With PBE, we obtain for As2 Ge1 K1 Na1 in Ima2, orthorhombic a V/N of 29 Å3/atom. Calculations on Cs1 Nb1 O6 W1 in Imma, orthorhombic with PBEsol yield a V/N of 16 Å3/atom. Calculations on anatase (TiO2) (+1% biaxial strain parallel to (110)) with Buckingham (force field) yield a V/N of 11 Å3/atom. In experiments on unstrained TiO2 (I41/amd), the volume is 11.36 Å³/atom (diffraction). With PBEsol, we obtain for ilmenite-type MnGeO3 (under uniaxial strain of -1% in the [0001] direction) a V/N of 10 Å3/atom. When unstrained MnGeO3 (Pbca) is measured, the volume is 12.20 Å³/atom (diffraction). Calculations on Co3 Ta1 Ti2 in Cm, monoclinic with PBEsol yield a V/N of 13 Å3/atom. With PBE, we obtain for Fe6GeSi in P4/mmm (+2% biaxial strain in the (001) plane) a V/N of 12 Å3/atom. With PBEsol, we obtain for Al4 As2 N1 P1 in R3m, rhombohedral a V/N of 19 Å3/atom. Calculations on Hf1 O9 Pb3 Sn2 in P4/mmm, tetragonal with SevenNet-l3i5 (machine-learned potential) yield a V/N of 14 Å3/atom. Calculations on alpha-B in R-3m, rhombohedral (under uniaxial strain of +0.75% in the [1-100] direction) with CHGNet 0.3.0 (machine-learned potential) yield a V/N of 7 Å3/atom. Measurements on unstrained B (R-3m) find a volume of 7.32 Å³/atom (diffraction). Calculations on Al1 B1 N2 in P3m1, trigonal with SevenNet-l3i5 (machine-learned potential) yield a V/N of 8 Å3/atom. With PBE+D3(BJ), we obtain for Cu4 O1 S1 in P-43m, cubic (under uniaxial strain of -1% in the [111] direction) a V/N of 16 Å3/atom. Calculations on PdPtBiI in P3m1 with PBE yield a V/N of 24 Å3/atom. Calculations on Pt1 S4 Sn1 in C2/m, monoclinic with PET-OMat-S+D3(BJ) (machine-learned potential) yield a V/N of 21 Å3/atom. With PBEsol, we obtain for Al5 Co1 Ni4 in P4/mmm, tetragonal (under uniaxial strain of +0.5% in the [100] direction) a V/N of 12 Å3/atom. With PBE, we obtain for trigonal Te in P3221, trigonal (under uniaxial strain of +1.2% in the [0001] direction) a V/N of 35 Å3/atom. In experiments on unstrained Te (P3121), the volume is 33.94 Å³/atom (diffraction). With r2SCAN, we obtain for Ga1 P1 in R-3m, rhombohedral a V/N of 20 Å3/atom. In experiments on Ga1 P1 (F-43m), the volume is 20.24 Å³/atom (diffraction). With rVV10, we obtain for ordered Ge0.125Si0.875C in P3m1, trigonal (under uniaxial strain of +2% in the [0001] direction) a V/N of 11 Å3/atom. With PBEsol, we obtain for B2 Cr1 W1 in Amm2, orthorhombic a V/N of 9 Å3/atom. With PBEsol, we obtain for Br2 Cu3 O4 Sr2 in I4/mmm, tetragonal (under uniaxial strain of +0.5% in the [001] direction) a V/N of 18 Å3/atom. Experiment gives unstrained Br2 Cu3 O4 Sr2 (I4/mmm) a volume of 18.22 Å³/atom (diffraction). Calculations on Pt1 Se6 Sn1 Zr1 in R3, rhombohedral with rev-vdW-DF2 yield a V/N of 25 Å3/atom. Calculations on Co3 Fe2 Pd3 in Fmmm, orthorhombic with MACE-MPA-0 (machine-learned potential) yield a V/N of 13 Å3/atom. Calculations on ordered W0.5Mo0.5S3 in P4/mmm, tetragonal with revPBE yield a V/N of 26 Å3/atom. With PET-OMat-S (machine-learned potential), we obtain for BaEuAl8 in Cmmm a V/N of 23 Å3/atom. Calculations on Li2 Sc1 in I4/mmm, tetragonal with PET-OMat-S (machine-learned potential) yield a V/N of 20 Å3/atom.